DFT (r2SCAN) gives the YNiC₂(010) surface [Amm2, #38] (4.5 Å film) a surface formation energy of 2.23 J/m2.

DFT (PBEsol) predicts that ZnSnO₃ (zinc metastannate) [C2/m, #12] (remark: doubtful) has a directionally averaged hole effective mass (harmonic mean) of 3.823 m_e.

DFT (LDA) predicts that a 2D slab of ordered WS₁.₅Se₀.₅ [Cm, #8] (3 layers) (remark: doubtful) has an E_vac − E_CBM of 3.85 eV.

DFT (PBEsol) gives the L10 PtFe(110) surface [P4/mmm, #123] (7.6 Å film) a density of electronic states g(E) within roughly 0.2 eV on either side of the Fermi level of 1.120 states/eV per atom, a spin polarization near the Fermi level of -52.43 % and a largest atomic spin magnetic moment of 3.047 Bohr magnetons.

hybrid DFT (HSE06) gives neutral antisite Te on the Bi sublattice in a sheet of SrBiTe₂F (20-atom cell) (remark: doubtful: the k-mesh, or the interpolation on it, may be too coarse) a workfunction of 4.69 eV.

DFT (PBEsol) predicts that HfCuGe [I4/mmm, #139] has a cell parameter a of 3.741 Å, a lattice parameter c of 13.34 Å, a calculated density of 11.19 g/cm³, an average nearest-neighbor distance of 2.582 Å and a shortest nearest-neighbor distance of 2.520 Å. When HfCuGe (I4/mmm) is measured, a = 3.764 Å (single crystal, single-crystal X-ray diffraction).

DFT (PBE) gives the AgSn₂(111) surface [Fm-3m, #225] (3.9 Å film) a calculated E_g of 0.00 eV.

MACE-MPA-0 (machine-learned potential) gives AlInGa₂O₆ [R3, #146] a Hill shear modulus of 84.91 GPa, a Young's modulus (Voigt–Reuss–Hill average) of 220.7 GPa, a C11 of 334.8 GPa, a C12 of 148.6 GPa, a C13 of 103.8 GPa and a C33 of 284.6 GPa.

DFT (PBE) predicts that ordered SnSe₀.₂₅S₁.₇₅ [R3m, #160] (remark: doubtful: it includes the strain energy of another functional's geometry) has a formation energy per atom of -0.29 eV atom⁻¹.

DFT (PBEsol) predicts that ordered Hf₀.₅Ti₀.₅O₂ [Pmn2₁, #31] has a cell parameter a of 3.891 Å, a lattice parameter b of 6.222 Å and a lattice parameter c of 9.234 Å.

DFT (LDA) predicts that the (001) surface plane of argutite (germanium dioxide) (4.3 Å film) (remark: doubtful: it includes the strain energy of another functional's geometry) has a surface formation energy of 2.76 J/m2.

DFT (PBE) gives the (110) surface of Al2MnCu [P4/mmm] (6.0 Å film) a workfunction of 4.59 eV.

DFT (LDA) predicts that a sheet of alpha-ZrNI [Pmmn] (2 layers) has a CBM effective mass of 0.25 m_e.

PBE+D3(BJ) predicts that TiS₂ (titanium disulfide) [P-3m1, #164] has a mean magnitude of the group velocity on the Fermi surface of 3.349 10⁵ m/s.

HSE06@PBE predicts that the ordered Cs₀.₅Rb₀.₅O(100) surface [Imm2, #44] (6.3 Å film) has a calculated E_g^dir of 2.108 eV.

DFT (r2SCAN) gives Sn₅SiGe₆ [P31m, #157] a calculated E_g of 0.00 eV.

DFT (PBE) gives HfTiN [Cmmm, #65] a lowest zone-center optical phonon frequency (negative if imaginary) of 53.13 cm⁻¹.

DFT (PBE) predicts that Sr₂ZrO₄ [Pbam, #55] has a calculated E_g of 3.54 eV.

PW91 predicts that an Au-for-Cd substitution in ordered Cd₀.₅Zn₀.₅S [P-4m2, #115] (1 in 8) has a calculated largest gap near E_F of 1.003 eV and a calculated ε(lowest unoccupied) − ε(highest occupied) of 0.000 eV.

DFT (PBEsol) gives a sheet of TiPtSe2STe an alloy formation energy referenced to the corresponding TiPtSe₃Te and TiPtS₃Te sheets of -2.886 meV/atom.

DFT (PBE) gives the ordered TiSi₀.₅Ge₁.₅(100) surface [C2, #5] (4.3 Å film) a surface formation energy of 1.18 J/m2.

PBE+D3(BJ) gives NbWO₄ [P-6m2, #187] (under +1.5% of biaxial strain in the (0001) plane) a cell parameter a of 2.935 Å and a lattice parameter c of 9.794 Å.

DFT (LDA) predicts that a neutral B-site vacancy (site 1 of 6) in NbReB₄ [P-6m2, #187] (48-atom cell, from the pure elements) has an E_f of 2.33 eV.

DFT (LDA) predicts that a Zn-for-Mg substitution (site 3 of 3) in LiMg₇ [P-6m2, #187] (under +0.5% of biaxial strain in the (0001) plane, 1 in 21) has a density of electronic states g(E) within roughly 0.4 eV on either side of the Fermi level of 0.384 states/eV per atom.

WC gives PdPb₂ [I4/mcm, #140] a density of electronic states g(E) within roughly 0.4 eV on either side of the Fermi level of 0.485 states/eV per atom.

revPBE gives a 2D slab of MgGeBr₆ a valence band maximum below the vacuum level of 7.05 eV.

optB88-vdW gives the ZrNbC₂(11-20) surface [R-3m, #166] (4.8 Å film) (remark: doubtful: it includes the strain energy of another functional's geometry) a surface formation energy of 3.46 J/m2.

DFT (PBE) gives the Cd₃SeTe₂(010) surface [Imm2, #44] (13.8 Å film) a surface formation energy of 0.20 J/m2.

DFT (LDA) gives a 2D slab of ordered Mg₀.₅Zn₀.₅Cl₂ [C2/m, #12] (1 layer) a valence band maximum below the vacuum level of 8.14 eV.

DFT (PBE) gives WCu [P4/mmm] a density of electronic states g(E) within roughly 0.2 eV on either side of the Fermi level of 0.804 states/eV per atom and a mean magnitude of the group velocity on the Fermi surface of 4.805 10⁵ m/s.

PBE+D3(BJ) predicts that the (10-10) surface of wurtzite GaP [P63mc] (10.1 Å film) has a valence band maximum below the vacuum level of 5.25 eV. Measurements on GaP (F-43m) find an ionisation energy of 6.05 eV.

DFT (PBE) gives the CSi₂(100) surface [Imm2, #44] (6.4 Å film) an E_vac − E_CBM of 4.85 eV.